{"compound": "CZr₃", "space_group": "P6₃22", "method": "DFT-LDA", "atomic volume [Å³ per atom]": 18.1}
{"compound": "cubic perovskite KPbBr3", "space_group": "Pm-3m", "method": "GGA-PBEsol", "atomic volume [Å³ per atom]": 40.3}
{"compound": "TaIrS4", "space_group": "Pmn21", "system": "-0.8% biaxial strain in the (001) plane", "method": "PET-MAD-S 1.6+D3(BJ) (machine-learned potential)", "atomic volume [Å³ per atom]": 19.2}
{"compound": "ordered PtGe₀.₂₅Si₀.₇₅", "space_group": "P2₁/m", "method": "TPSS", "atomic volume [Å³ per atom]": 15.4}
{"compound": "scandium tantalate", "space_group": "P-4m2", "method": "GGA-PBEsol", "atomic volume [Å³ per atom]": 10.4}
{"compound": "Ba₃O₉TaTi₂", "space_group": "P4/mmm", "system": "at 6 GPa", "method": "GGA-PBE", "atomic volume [Å³ per atom]": 13.0}
{"compound": "AlRu₂Ta", "space_group": "P4/mmm", "system": "-0.75% uniaxial strain along [100]", "method": "GGA-PBE", "atomic volume [Å³ per atom]": 14.7}
{"compound": "IrSi₄Ti₃", "space_group": "Pm", "system": "-0.5% biaxial strain in the (001) plane", "method": "MACE-MPA-0 (machine-learned potential)", "atomic volume [Å³ per atom]": 14.2}
{"compound": "AsFePt", "space_group": "P-62m", "method": "GGA-PBE", "atomic volume [Å³ per atom]": 15.0}
{"compound": "ordered Sn₀.₅Si₀.₅O₂", "space_group": "P2₁", "system": "-0.5% biaxial strain in the (010) plane", "method": "PET-MAD-S 1.6 (machine-learned potential)", "atomic volume [Å³ per atom]": 14.4}
{"compound": "CrMoN₄W₂", "space_group": "P-3m1", "system": "+0.75% uniaxial strain along [11-20]", "method": "MACE-MPA-0 (machine-learned potential)", "atomic volume [Å³ per atom]": 9.7}
{"compound": "cubic perovskite strontium stannate", "method": "GGA-PBE", "atomic volume [Å³ per atom]": 13.8, "measured": "SrSnO3 (Pnma): volume 13.13 Å³/atom (diffraction)"}
{"compound": "BN", "space_group": "P-6m2", "system": "+2% biaxial strain in the (0001) plane", "method": "GFN1-xTB (tight binding)", "atomic volume [Å³ per atom]": 9.6, "measured": "unstrained BN (F-43m): volume 5.91 Å³/atom (diffraction)"}
{"compound": "rock-salt silver chloride", "space_group": "Fm-3m", "method": "PET-OMat-S (machine-learned potential)", "atomic volume [Å³ per atom]": 22.0, "measured": "volume 21.33 Å³/atom (diffraction)"}
{"compound": "Hf3Ti2CN4", "space_group": "R3m", "method": "GGA-PBE", "atomic volume [Å³ per atom]": 11.1}
{"compound": "BiGeMg₁₀", "space_group": "C2", "system": "+2.4% biaxial strain in the (001) plane", "method": "AM05", "atomic volume [Å³ per atom]": 23.0}
{"compound": "B₂NP", "space_group": "P3m1", "method": "PET-OMat-S (machine-learned potential)", "atomic volume [Å³ per atom]": 8.8}
{"compound": "NbWO4", "space_group": "Cmmm", "system": "+1.5% uniaxial strain along [100]", "method": "PET-OMAD-S (machine-learned potential)", "atomic volume [Å³ per atom]": 11.4}
{"compound": "ordered Mg₀.₅Zn₀.₅O", "space_group": "P-4m2", "system": "-2.4% biaxial strain in the (110) plane", "method": "r²SCAN", "atomic volume [Å³ per atom]": 11.6}
{"compound": "ordered Mg₀.₅Zn₀.₅SiO₃", "space_group": "Cm", "method": "rigid-ion Morse (force field)", "atomic volume [Å³ per atom]": 10.0}
{"compound": "CSiTaW", "space_group": "R3m", "method": "GGA-PBEsol", "atomic volume [Å³ per atom]": 13.3}
{"compound": "γ-InSe", "space_group": "R3m", "method": "CHGNet 0.3.0+D3(BJ) (machine-learned potential)", "atomic volume [Å³ per atom]": 29.1}
{"compound": "CoGe2", "space_group": "Cmce", "system": "at 8 GPa", "method": "DFT-LDA", "atomic volume [Å³ per atom]": 13.0}
{"compound": "ordered CdS₀.₇₅Se₀.₂₅", "space_group": "P-43m", "system": "+1% uniaxial strain along [110]", "method": "GGA-PBE", "atomic volume [Å³ per atom]": 27.1}
{"compound": "AuCuPd₂Sn₂", "space_group": "P-3m1", "system": "at 7.5 GPa", "method": "PET-OMat-S (machine-learned potential)", "atomic volume [Å³ per atom]": 16.6}
{"compound": "AlBN₂", "space_group": "P3m1", "method": "RPBE", "atomic volume [Å³ per atom]": 8.4}
{"compound": "ordered WSe₁.₂₅Te₀.₇₅", "space_group": "Cm", "system": "+1.5% uniaxial strain along [001]", "method": "MACE-MPA-0+D3(BJ) (machine-learned potential)", "atomic volume [Å³ per atom]": 22.5}
{"compound": "ordered ZnSe₀.₂₅Te₀.₇₅", "space_group": "I-42m", "method": "GGA-PBE", "atomic volume [Å³ per atom]": 28.6}
{"compound": "GeSi₅", "space_group": "C2/m", "system": "-1% uniaxial strain along [001]", "method": "GGA-PBEsol", "atomic volume [Å³ per atom]": 20.4}
{"compound": "tungsten diphosphide", "space_group": "C2/m", "system": "+3% uniaxial strain along [010]", "method": "GGA-PBEsol", "atomic volume [Å³ per atom]": 14.7, "measured": "unstrained WP2 (C2/m): volume 14.60 Å³/atom (diffraction)"}
{"compound": "cadmium phosphide", "space_group": "Pn-3m", "method": "PBE+rVV10L", "atomic volume [Å³ per atom]": 24.1, "measured": "volume 22.25 Å³/atom (diffraction)"}
{"compound": "ordered AlP₀.₅As₀.₅", "space_group": "R3m", "system": "-1.5% uniaxial strain along [1-100]", "method": "GFN1-xTB (tight binding)", "atomic volume [Å³ per atom]": 21.3}